First-principles data

UFe4P12 (space group Im-3) by r2SCAN => net magnetization 0.1 μB per atom [measured: saturation moment per atom = 0.0765 μB (filled skutterudite, single crystal, 1.3 K, in fields above 10 T, pulsed-field magnetization)]
Co2GeSi2 (space group No. 156) by r2SCAN => ρ_calc 6.72 g cm⁻³, cohesive energy (E_coh) 4.73 eV atom⁻¹, density of states at the Fermi energy 0.34 per eV per atom
elpasolite Cs2NaYBr6 (space group Fm-3m) by r2SCAN => mean atomic volume 36 Å^3/atom [measured: volume = 36.12 Å³/atom (diffraction)]
Hf3Ni20Si6 (space group No. 225) by r2SCAN => mean atomic volume 12 Å^3/atom
CaNiO3 (space group No. 182) by r2SCAN => net magnetization 0.0 μB per atom
Ca2AsI (space group No. 166) by DD-RSH-CAM with spin-orbit coupling => calculated DD-RSH-CAM minimum direct gap minus fundamental gap 0.47 eV
orthorhombic perovskite cesium strontium chloride by r²SCAN+rVV10 => ρ_calc 3.31 g cm⁻³, E_hull (compound itself excluded from the hull) 29 meV atom⁻¹, cohesive energy (E_coh) 4.02 eV atom⁻¹
RbCr2Cl6 (space group No. 8) by r²SCAN+U+rVV10 => formation energy -1.6 eV atom⁻¹
MnNi2P2 (space group No. 69) by r²SCAN+rVV10 => calculated bandgap 0.0 eV
CsInF3 (space group No. 225) by HSE06 => calculated E_g (direct) 4.38 eV
LaTeBr (space group No. 129) by r²SCAN+rVV10 => formation energy -2.1 eV atom⁻¹
YZr5Pb2Se (space group No. 38) by r2SCAN => net magnetization 0.0 μB per atom
CuPdPtS3 (space group Imm2), compare: mixture by RPBE => volume calculated with the RPBE functional 19.32 Å^3/atom, RPBE formation energy -0.271 eV atom⁻¹
BaAgP (space group No. 187) by HSE06 => net magnetization 0.0 μB per atom
KLaPtO3 (space group No. 59) by HSE06 => calculated E_g (direct) 1.70 eV
Cs2WS4 (space group Ama2) by HSE06 => calculated E_g (direct) 3.19 eV
praseodymium oxyselenide (Pr2O2Se) (space group No. 38) by PBE => mean atomic volume 22 Å^3/atom [measured: Pr2O2Se (P-3m1): volume = 19.66 Å³/atom (diffraction)]
RbCoMn3O8 (space group No. 160) by r²SCAN+rVV10 => B_0 62 GPa
BiHgF6 (space group No. 225) by r2SCAN => formation energy -1.9 eV atom⁻¹
NaNiIO6 (space group No. 149) by r2SCAN => mean atomic volume 12 Å^3/atom
FePO4 (space group P6422) by r2SCAN => ρ_calc 2.61 g cm⁻³, E_hull (compound itself excluded from the hull) 31 meV atom⁻¹, cohesive energy (E_coh) 5.32 eV atom⁻¹ [measured: FePO4 (α, trigonal, P3121): density = 3.05 g/cm³ (298 K, average of several determinations, X-ray crystal structure)]
NiAs-type manganese selenide by r2SCAN => formation energy -0.9 eV atom⁻¹ [measured: MnSe (cubic, Fm-3m): formation enthalpy = -155.6 kJ/mol (298 K)]
ErVO3 (space group No. 62) by r²SCAN+U => ρ_calc 8.05 g cm⁻³
Ti2Pb2C (space group P63/mmc) by r2SCAN => ρ_calc 9.17 g cm⁻³, E_hull (compound itself excluded from the hull) 109 meV atom⁻¹, density of states at the Fermi energy 0.73 per eV per atom